Computed values

Formula & Space group & System & observed & Functional & Remark & Result \\
\hline
NbTi3Si4 & Pmm2, No. 25 & - & - & PET-OMat-S (machine-learned potential) & - & lowest optical phonon at the zone centre (negative if imaginary) 102.7 cm⁻¹ \\
CrCu8 & I4/mmm, No. 139 & - & - & DFT-PBEsol & - & volume 11.7 Å³ per atom \\
MoPt4 & I4/m, No. 87 & - & - & DFT-r2SCAN & - & density 19.16 g/cm³; mean distance to the nearest neighbour 2.743 Å; lattice constant a 6.237 Å; lattice constant c 3.905 Å; mean distance from the Pt site to its 12 nearest neighbours 2.783 Å \\
MgSnSe2 & P-3m1, No. 164 & in the unit cell of MgGeSe2 & - & DFT-HSE06 & - & calculated smallest direct gap 0.616 eV \\
CaNaSCl & R3m & - & - & rVV10 & - & lowest optical phonon at the zone centre (negative if imaginary) 99.90 cm⁻¹ \\
Au2HgGeTe4 & I-42m, No. 121 & ε_[100] = +0.5%, uniaxial & - & DFT-PBEsol & without LO-TO splitting & highest zone-center phonon 202 cm⁻¹ \\
zinc-blende GaN & F-43m & - & GaN (P63mc): longitudinal speed of sound = 7.8 km/s (from the single-crystal elastic constants), transverse speed of sound = 4.444 km/s (single crystal, average of measured single-crystal elastic constants), Debye temperature = 600 K (298 K) & DFT-PBEsol & - & longitudinal speed of sound in a polycrystal 7.354 km/s; transverse speed of sound in a polycrystal 4.181 km/s; elastic Debye temperature 615.4 K \\
WMoPtAl9 & P312, No. 149 & - & - & DFT-PBEsol & without LO-TO splitting & highest zone-center phonon 377 cm⁻¹ \\
cadmium tetraphosphide (CdP4) & P2_1/c, No. 14 & - & - & DFT-PBEsol & - & formation energy -0.08 eV per atom \\
TaTi3Sb2P2 & P3m1, No. 156 & - & - & DFT-PBEsol & without LO-TO splitting & highest zone-center phonon 431 cm⁻¹ \\
PbSi5 & Imm2 & - & - & DFT-r2SCAN & - & volume 22.7 Å³ per atom \\
Mg3Cd2HgTe6 & P3m1, No. 156 & - & - & DFT-PBEsol & - & volume 33.9 Å³ per atom \\
CaBiS2Cl & C2/m & - & - & DFT-r2SCAN & - & volume 26.7 Å³ per atom \\
ordered Cd0.75Hg0.25SbAs0.75P0.25 & R3m, No. 160 & - & - & HISS & - & volume 24.9 Å³ per atom \\
La2Zn2AsSbO2 & P4mm, No. 99 & - & - & DFT-PBEsol & doubtful: the gap is so narrow that the bands may be crossed or inverted & calculated smallest direct gap 0.088 eV \\
PbCd2S2Se & Cmc2_1, No. 36 & - & - & DFT-PBEsol & - & calculated band gap 1.85 eV \\